crystal; space group; case; functional; remark; result; experiment
trigonal Pt3Co4Nb2; P-3m1; -; SevenNet-l3i5 (machine-learned potential); without LO-TO splitting; highest phonon wavenumber at q = 0 (without LO–TO splitting) 210 cm^-1; -
2H-GaAgO2; -; -; HSE06@PBE; -; calculated band gap E_g 1.95 eV; GaAgO2 (α, delafossite, R-3m): band gap = 2.38 eV
triclinic C4H6Cl10Si4; P-1; -; r2SCAN+D3(BJ); -; volume 18.6 Å³ per atom; volume = 18.94 Å³/atom (293 K, diffraction)
LaTi7O12; Im-3; -; GGA-PBEsol; -; calculated band gap E_g 0.00 eV; -
antiperovskite InSc3N; -; -1.2% biaxial strain in the (111) plane; GGA-PBEsol; -; "electronic DOS in a window of about ±0.2 eV centered on the Fermi energy 0.452 states/eV per atom; total energy per atom referenced to zero strain 4.378 meV/atom; average in-plane stress (σ_xx + σ_yy)/2 (tensile > 0) -3.300 GPa"; -
trigonal In2Ag2MgSr; P-3m1; -; r2SCAN+SOC; -; E_f -0.33 eV atom⁻¹; -
tetragonal Mo2CrSiN2; P4mm; -; BEEF-vdW; -; volume 11.1 Å³ per atom; -
NbMnAl; P63/mmc; on the lattice of NbMnGa; HSE; -; magnetization M 0.88 μB/atom; -